DFT results

With HSE, we obtain for MoNb₂SiGe (Pmc2₁) a calculated band-gap energy of 0.00 eV.

Calculations on an intermetallic Mn₂FePtNi₂(110) slab (P4mm) (3.8 Å film) with r²SCAN yield a mean distance to the closest neighbouring atom of 2.420 Å, a film thickness (nucleus to nucleus) of 2.333 Å and a shortest interatomic distance of 2.328 Å.

Measurements on In2Te3 (F-43m) find a volume of 35.18 Å³/atom (diffraction). Calculations on the indium telluride In₂Te₃ (R3̄c) with PET-OMAD-S (machine-learned potential) yield an average volume per atom of 32.0 Å^3/atom.

With GGA-PBEsol, we obtain for ordered LaCuAl₁.₅Ga₁.₅ (C2) a DOS within ~0.4 eV of EF of 0.294 states/eV per atom, an isotropic shear modulus μ (Hill approximation) of 57.64 GPa, a polycrystalline Young's modulus (Hill) of 142.5 GPa, a largest normal-mode wavenumber at the simulation cell's Brillouin-zone center of 317.9 cm^-1, a mixing energy relative to LaCuGa₃ and LaCuAl₃ in the I4mm structure of -32.74 meV atom⁻¹ and a Poisson's ratio (Voigt–Reuss–Hill average) of 0.236.

Calculations on Cd substituting for In in In2Ga4As3Sb3 (P31m) (1 in 6) with r²SCAN yield a substitution energy E_sub of 0.51 eV.

With vdW-DF2, we obtain for intermetallic Cr₃Pd₇ (C2/m) (remark: not the ground state) a calculated band-gap energy of 0.00 eV.

Calculations on the (110) surface of Nb3SiN (Cmcm) (12.5 Å film) with r²SCAN yield a DOS within ~0.2 eV of EF of 0.544 states/eV per atom.

With WC, we obtain for an intermetallic CrPd₂Au₆(010) slab (C2/m) (4.0 Å film) (remark: not the ground state) a net magnetic moment μ of 0.50 μ_B/atom.

With r2SCAN+rVV10, we obtain for Ga substituting for As in Zr6FeAs2 (P31m) (1 in 6) a substitution energy E_sub of 1.74 eV.

Calculations on a Co dopant on a Ga site (Co_Ga) (6-fold site) in a sheet of gallium sulfide Ga₂S₃ (1 in 16) with HSE (remark: doubtful) yield an electron affinity (EA) of 4.48 eV.

With MS-B86bl, we obtain for a freestanding sheet of tantalum tungsten selenide TaWSe₄ (Pmma) (2 layers) a DOS within ~0.2 eV of EF of 0.499 states/eV per atom.

Calculations on GaAl₄B₇P₁₂ (P3m1) (middle pair) with WC yield a calculated ε(lowest unoccupied) − ε(highest occupied) of 0.177 eV.

With OFR2, we obtain for ordered Hf₀.₅Zr₁.₅CN (Pmm2) a DOS within ~0.4 eV of EF of 0.238 states/eV per atom.

With r²SCAN, we obtain for an ordered In₀.₅Ga₀.₅Sb(110) slab (Pmc2₁) (7.7 Å film) a mean distance to the closest neighbouring atom of 2.670 Å, a film thickness (nucleus to nucleus) of 5.754 Å and a shortest interatomic distance of 2.582 Å.

Calculations on an ordered Si₀.₅Ge₀.₅O₂(010) slab (Cmmm) (6.1 Å film) with HSE06@PBE yield an ionization potential of 9.33 eV.

With HSE, we obtain for a (101) film of IrAuSn4 (about 11 Å thick ({111} on the underlying cubic axes), with Pb for the outermost Sn) a calculated band-gap energy of 0.00 eV.

Calculations on a (100) slab of magnesium niobium sulfide MgNb₂S₄ (Pnnm) (8.6 Å film) with r²SCAN yield an E_surf of 1.56 J m-2.

Calculations on a P dopant on a N site (P_N) (next to 3 Ca and 3 Zr) in calcium zirconium tantalum nitride Ca₄Zr₃TaN₈ (R3̄m) (1 in 16) with r2SCAN+D3(BJ) yield a substitution energy E_sub of 3.10 eV.

With r²SCAN, we obtain for a (110) film of GaN (about 8 Å thick) a spectral absorptance of the suspended film at a wavelength of 589 nm of 4.026 % and a spectral absorptance of the suspended film at a wavelength of 193 nm of 16.64 %.

With HSE, we obtain for a Co dopant on a Cu site (Co_Cu) in strontium copper hafnium selenide Sr₂Cu₂HfSe₅ (C2/m) (25% Co) a calculated widest DOS gap near the Fermi level EF of 0.644 eV, a calculated ε(lowest unoccupied) − ε(highest occupied) of 0.644 eV, a total spin magnetic moment of the cell of 2 μ_B and a largest local spin magnetic moment μ_spin of 1.973 μ_B.

Calculations on neutral O in an interstitial position (Oᵢ) in hafnium titanium molybdenum nitride HfTi₄MoN₆ (C2/m) (36-atom cell, from the pure elements) with r²SCAN yield a ΔEf of 0.70 eV.

With MACE-MPA-0 (machine-learned potential), we obtain for ZnAlAsSe (R3m) a lowest Γ-point phonon frequency excluding acoustic modes (imaginary reported as negative) of 69.07 cm^-1.

Calculations on the neutral Pu self-interstitial (Puᵢ) in plutonium oxide PuO (R3̄m) (28-atom cell) with GGA-PBEsol yield a total spin magnetic moment of the cell of 0.233 μ_B and a largest local spin magnetic moment μ_spin of 4.322 μ_B.

Calculations on an intermetallic V₇Mo₂(100) slab (C2/m) (9.0 Å film) with r²SCAN yield an E_surf of 3.05 J m-2.

With v2-sregTM, we obtain for an intermetallic CaMg₄Au₂(001) slab (P4₂/mnm) (4.4 Å film) a DOS within ~0.2 eV of EF of 0.494 states/eV per atom.

Calculations on the (110) surface of HfZrAuAg (P4mm) (12.2 Å film) with r2SCAN+SOC yield an E_surf of 1.63 J m-2.

Calculations on a Te dopant on a S site (Te_S) (next to 4 Bi) in cesium copper bismuth sulfide CsCuBi₂S₄ (P2₁/m) (1 in 16) with LDA (remark: doubtful: it includes the strain energy of another functional's geometry) yield a substitution energy E_sub of 1.25 eV.

With AM05, we obtain for the strontium palladium phosphide SrPdP (I4₁md) a DOS within ~0.4 eV of EF of 0.446 states/eV per atom.

With SOGGA, we obtain for the niobium gallium carbide Nb₃Ga₂C (P4₁32) (remark: doubtful: it includes the strain energy of another functional's geometry) a formation energy from the elements of -0.53 eV atom⁻¹.

With GGA-PBEsol, we obtain for the scandium arsenide Sc₂As (P4/nmm) a reflectivity R(λ = 589 nm) of 39.83 %, a refractive index at a wavelength of 589 nm of 3.062, an extinction coefficient at 589 nm of 1.964, a refractive index at a wavelength of 193 nm of 1.640 and an extinction coefficient at 193 nm of 2.240.

With LDA, we obtain for a (112̄0) slab of nickel indium tin antimonide Ni₆In₂SnSb (P6̄m2) (6.2 Å film) (remark: doubtful: it includes the strain energy of another functional's geometry) an E_surf of 1.43 J m-2.

Calculations on the cesium indium vanadium chloride CsInVCl₆ (P312) with r2SCAN+rVV10 (remark: not the ground state) yield a me* of 0.91 m0.